DFT results

Formula & Space group & Case & Method & Result & experiment \\
\hline
strontium magnesium platinum germanide SrMgPtGe2 & I-4m2 & (001) biaxial strain, ε = +0.75% & DFT-r2SCAN & relative change in the (001) interplanar spacing -0.544 % & - \\
anatase-type stannic oxide & - & - & SCAN & atomic volume 13.6 Å^3/atom & SnO2 (P42/mnm): volume = 11.92 Å³/atom (diffraction) \\